Simulation summary

At the Boltzmann equation in r2SCAN level, monoclinic Na2InReO6 (No. 14) (temperature: 300) shows a lattice thermal conductivity (κ_xx + κ_yy + κ_zz)/3 at 300 K in r2SCAN of 3.27 W m-1 K-1, a 300 K lattice thermal conductivity (LTC) in the lowest-κ direction from r2SCAN Boltzmann transport calculations of 3.00 W m-1 K-1, a κ_ph anisotropy ratio (max/min, 300 K, r2SCAN-BTE) of 1.14, an average frequency-normalised phonon broadening at 300 K at the r2SCAN level of 3.0 % and an off-diagonal fraction κ_OD/κ_L at 300 K (BTE, r2SCAN) of 16 %.
At the Boltzmann equation in r2SCAN level, delafossite copper scandium oxide (No. 166) (temperature: 300) shows a lattice thermal conductivity (κ_xx + κ_yy + κ_zz)/3 at 300 K in r2SCAN of 23.0 W m-1 K-1, a 300 K lattice thermal conductivity (LTC) in the lowest-κ direction from r2SCAN Boltzmann transport calculations of 19.60 W m-1 K-1, an average relative linewidth ⟨Γ/ω⟩ at 300 K from the r2SCAN phonon Boltzmann equation of 1.6 % and an off-diagonal fraction κ_OD/κ_L at 300 K (BTE, r2SCAN) of 1 %.
According to Boltzmann equation in r2SCAN, rhombohedral LuPaO4 (No. 166) (temperature: 300) has a lattice thermal conductivity (κ_xx + κ_yy + κ_zz)/3 at 300 K in r2SCAN of 6.9 W m-1 K-1, a 300 K lattice thermal conductivity (LTC) in the lowest-κ direction from r2SCAN Boltzmann transport calculations of 6.52 W m-1 K-1, a κ_ph anisotropy ratio (max/min, 300 K, r2SCAN-BTE) of 1.10, an average relative linewidth ⟨Γ/ω⟩ at 300 K from the r2SCAN phonon Boltzmann equation of 3.2 % and an off-diagonal fraction κ_OD/κ_L at 300 K (BTE, r2SCAN) of 8 %.
At the Boltzmann equation in r2SCAN level, chalcopyrite copper gallium ditelluride (No. 122) (temperature: 300) shows a lattice thermal conductivity (κ_xx + κ_yy + κ_zz)/3 at 300 K in r2SCAN of 11.8 W m-1 K-1, a 300 K lattice thermal conductivity (LTC) in the lowest-κ direction from r2SCAN Boltzmann transport calculations of 11.70 W m-1 K-1, a κ_ph anisotropy ratio (max/min, 300 K, r2SCAN-BTE) of 1.01, an average relative linewidth ⟨Γ/ω⟩ at 300 K from the r2SCAN phonon Boltzmann equation of 1.0 % and an off-diagonal fraction κ_OD/κ_L at 300 K (BTE, r2SCAN) of 1 %. In the lab, it shows a thermal conductivity of 6.7 W/(m K) (300 K, less the electrons' part, lattice part).
According to Boltzmann equation in r2SCAN, tetragonal silicon(IV) oxide (No. 122) has a lattice thermal conductivity (κ_xx + κ_yy + κ_zz)/3 at 300 K in r2SCAN of 10.99 W m-1 K-1. Measurements on SiO2 (amorphous, fused quartz) find a thermal conductivity of 1.38 W/(m K) (300 K).
At the Boltzmann equation in r2SCAN level, CuAu-ordered copper thiogallate (No. 115) (temperature: 300) shows a lattice thermal conductivity (κ_xx + κ_yy + κ_zz)/3 at 300 K in r2SCAN of 12.5 W m-1 K-1, a 300 K lattice thermal conductivity (LTC) in the lowest-κ direction from r2SCAN Boltzmann transport calculations of 10.80 W m-1 K-1, a κ_ph anisotropy ratio (max/min, 300 K, r2SCAN-BTE) of 1.24, an average relative linewidth ⟨Γ/ω⟩ at 300 K from the r2SCAN phonon Boltzmann equation of 2.1 % and an off-diagonal fraction κ_OD/κ_L at 300 K (BTE, r2SCAN) of 1 %. When CuGaS2 (I-42d) is measured, the thermal conductivity is 9.3 W/(m K) (295 K).
According to Boltzmann equation in r2SCAN, normal spinel Mg2TiO4 (Fd-3m) (temperature: 300) has a lattice thermal conductivity (κ_xx + κ_yy + κ_zz)/3 at 300 K in r2SCAN of 28.2 W m-1 K-1, a 300 K lattice thermal conductivity (LTC) in the lowest-κ direction from r2SCAN Boltzmann transport calculations of 28.19 W m-1 K-1, a κ_ph anisotropy ratio (max/min, 300 K, r2SCAN-BTE) of 1.00, an average relative linewidth ⟨Γ/ω⟩ at 300 K from the r2SCAN phonon Boltzmann equation of 0.9 % and an off-diagonal fraction κ_OD/κ_L at 300 K (BTE, r2SCAN) of 2 %.
At the Boltzmann equation in r2SCAN level, trigonal dilithium hexafluorozirconate (No. 162) (temperature: 300) shows a lattice thermal conductivity (κ_xx + κ_yy + κ_zz)/3 at 300 K in r2SCAN of 3.6 W m-1 K-1, a 300 K lattice thermal conductivity (LTC) in the lowest-κ direction from r2SCAN Boltzmann transport calculations of 3.33 W m-1 K-1, a κ_ph anisotropy ratio (max/min, 300 K, r2SCAN-BTE) of 1.24, an average frequency-normalised phonon broadening at 300 K at the r2SCAN level of 5.0 % and an off-diagonal fraction κ_OD/κ_L at 300 K (BTE, r2SCAN) of 12 %.
At the Boltzmann equation in r2SCAN level, cubic dicalcium germanide (No. 225) (temperature: 300) shows a lattice thermal conductivity (κ_xx + κ_yy + κ_zz)/3 at 300 K in r2SCAN of 6.5 W m-1 K-1, a 300 K lattice thermal conductivity (LTC) in the lowest-κ direction from r2SCAN Boltzmann transport calculations of 6.52 W m-1 K-1, a κ_ph anisotropy ratio (max/min, 300 K, r2SCAN-BTE) of 1.00, an average relative linewidth ⟨Γ/ω⟩ at 300 K from the r2SCAN phonon Boltzmann equation of 1.6 % and an off-diagonal fraction κ_OD/κ_L at 300 K (BTE, r2SCAN) of 4 %.
At the Boltzmann equation in r2SCAN level, corundum-type dirhodium trioxide (temperature: 300) shows a lattice thermal conductivity (κ_xx + κ_yy + κ_zz)/3 at 300 K in r2SCAN of 66.2 W m-1 K-1, a 300 K lattice thermal conductivity (LTC) in the lowest-κ direction from r2SCAN Boltzmann transport calculations of 65.71 W m-1 K-1, a κ_ph anisotropy ratio (max/min, 300 K, r2SCAN-BTE) of 1.02, an average relative linewidth ⟨Γ/ω⟩ at 300 K from the r2SCAN phonon Boltzmann equation of 0.4 % and an off-diagonal fraction κ_OD/κ_L at 300 K (BTE, r2SCAN) of 0.0 %.
At the Boltzmann equation in r2SCAN level, skutterudite iridium triarsenide shows a lattice thermal conductivity (κ_xx + κ_yy + κ_zz)/3 at 300 K in r2SCAN of 24.7 W m-1 K-1. In the lab, IrAs3 (Im-3) shows a thermal conductivity of 9 W/(m K) (skutterudite, 300 K).
At the Boltzmann equation in r2SCAN level, rhombohedral calcium titanium trioxide (No. 161) (temperature: 300) shows a lattice thermal conductivity (κ_xx + κ_yy + κ_zz)/3 at 300 K in r2SCAN of 5 W m-1 K-1. In the lab, CaTiO3 (Pnma) shows a thermal conductivity of 4.06 W/(m K) (polycrystal, 95.2% dense, 320 K, less the electrons' part, laser flash).
At the Boltzmann equation in r2SCAN level, LiMgAlH6 (P321) (temperature: 300) shows a lattice thermal conductivity (κ_xx + κ_yy + κ_zz)/3 at 300 K in r2SCAN of 10.6 W m-1 K-1, a 300 K lattice thermal conductivity (LTC) in the lowest-κ direction from r2SCAN Boltzmann transport calculations of 10.07 W m-1 K-1, a κ_ph anisotropy ratio (max/min, 300 K, r2SCAN-BTE) of 1.15, an average relative linewidth ⟨Γ/ω⟩ at 300 K from the r2SCAN phonon Boltzmann equation of 1.4 % and an off-diagonal fraction κ_OD/κ_L at 300 K (BTE, r2SCAN) of 4 %.
At the Boltzmann equation in r2SCAN level, trigonal CaIr2P2 (No. 154) shows a lattice thermal conductivity (κ_xx + κ_yy + κ_zz)/3 at 300 K in r2SCAN of 4.91 W m-1 K-1.
According to Boltzmann equation in r2SCAN, α-PbO2-type zinc(II) fluoride has a lattice thermal conductivity (κ_xx + κ_yy + κ_zz)/3 at 300 K in r2SCAN of 5.12 W m-1 K-1.
At the Boltzmann equation in r2SCAN level, orthorhombic Li4ZnWN4 (No. 59) (temperature: 300) shows a lattice thermal conductivity (κ_xx + κ_yy + κ_zz)/3 at 300 K in r2SCAN of 9.9 W m-1 K-1, a 300 K lattice thermal conductivity (LTC) in the lowest-κ direction from r2SCAN Boltzmann transport calculations of 7.29 W m-1 K-1, a κ_ph anisotropy ratio (max/min, 300 K, r2SCAN-BTE) of 1.59, an average relative linewidth ⟨Γ/ω⟩ at 300 K from the r2SCAN phonon Boltzmann equation of 1.7 % and an off-diagonal fraction κ_OD/κ_L at 300 K (BTE, r2SCAN) of 3 %.
At the Boltzmann equation in r2SCAN level, Nd2Hf2O7 (Fd-3m) (temperature: 300) shows a lattice thermal conductivity (κ_xx + κ_yy + κ_zz)/3 at 300 K in r2SCAN of 1.7 W m-1 K-1, a 300 K lattice thermal conductivity (LTC) in the lowest-κ direction from r2SCAN Boltzmann transport calculations of 1.70 W m-1 K-1, a κ_ph anisotropy ratio (max/min, 300 K, r2SCAN-BTE) of 1.00, an average frequency-normalised phonon broadening at 300 K at the r2SCAN level of 7.1 % and an off-diagonal fraction κ_OD/κ_L at 300 K (BTE, r2SCAN) of 32 %.
According to Boltzmann equation in r2SCAN, La4O4Se3 (Amm2) has a lattice thermal conductivity (κ_xx + κ_yy + κ_zz)/3 at 300 K in r2SCAN of 4.5 W m-1 K-1.
At the Boltzmann equation in r2SCAN level, monoclinic FePS (No. 14) (temperature: 300) shows a lattice thermal conductivity (κ_xx + κ_yy + κ_zz)/3 at 300 K in r2SCAN of 64.9 W m-1 K-1, a 300 K lattice thermal conductivity (LTC) in the lowest-κ direction from r2SCAN Boltzmann transport calculations of 62.19 W m-1 K-1, a κ_ph anisotropy ratio (max/min, 300 K, r2SCAN-BTE) of 1.08, an average relative linewidth ⟨Γ/ω⟩ at 300 K from the r2SCAN phonon Boltzmann equation of 0.1 % and an off-diagonal fraction κ_OD/κ_L at 300 K (BTE, r2SCAN) of 0.0 %.
At the Boltzmann equation in r2SCAN level, cubic NaTl2GaF6 (No. 225) (temperature: 300) shows a lattice thermal conductivity (κ_xx + κ_yy + κ_zz)/3 at 300 K in r2SCAN of 0.89 W m-1 K-1.
At the Boltzmann equation in r2SCAN level, trigonal PbB2O3F2 (No. 157) shows a lattice thermal conductivity (κ_xx + κ_yy + κ_zz)/3 at 300 K in r2SCAN of 8.14 W m-1 K-1.
According to Boltzmann equation in r2SCAN, Pb2Nd2O7 pyrochlore (temperature: 300) has a lattice thermal conductivity (κ_xx + κ_yy + κ_zz)/3 at 300 K in r2SCAN of 6.4 W m-1 K-1, a 300 K lattice thermal conductivity (LTC) in the lowest-κ direction from r2SCAN Boltzmann transport calculations of 6.40 W m-1 K-1, a κ_ph anisotropy ratio (max/min, 300 K, r2SCAN-BTE) of 1.00, an average frequency-normalised phonon broadening at 300 K at the r2SCAN level of 3.5 % and an off-diagonal fraction κ_OD/κ_L at 300 K (BTE, r2SCAN) of 8 %.
According to Boltzmann equation in r2SCAN, orthorhombic Rb4MgZnO4 (No. 23) (temperature: 300) has a lattice thermal conductivity (κ_xx + κ_yy + κ_zz)/3 at 300 K in r2SCAN of 1.27 W m-1 K-1, a 300 K lattice thermal conductivity (LTC) in the lowest-κ direction from r2SCAN Boltzmann transport calculations of 0.67 W m-1 K-1, a κ_ph anisotropy ratio (max/min, 300 K, r2SCAN-BTE) of 3.33, an average relative linewidth ⟨Γ/ω⟩ at 300 K from the r2SCAN phonon Boltzmann equation of 5.1 % and an off-diagonal fraction κ_OD/κ_L at 300 K (BTE, r2SCAN) of 24 %.
At the Boltzmann equation in r2SCAN level, orthorhombic CsMoO2(AsO4) (No. 70) (temperature: 300) shows a lattice thermal conductivity (κ_xx + κ_yy + κ_zz)/3 at 300 K in r2SCAN of 0.93 W m-1 K-1, a 300 K lattice thermal conductivity (LTC) in the lowest-κ direction from r2SCAN Boltzmann transport calculations of 0.68 W m-1 K-1, a κ_ph anisotropy ratio (max/min, 300 K, r2SCAN-BTE) of 1.60, an average relative linewidth ⟨Γ/ω⟩ at 300 K from the r2SCAN phonon Boltzmann equation of 5.4 % and an off-diagonal fraction κ_OD/κ_L at 300 K (BTE, r2SCAN) of 45 %.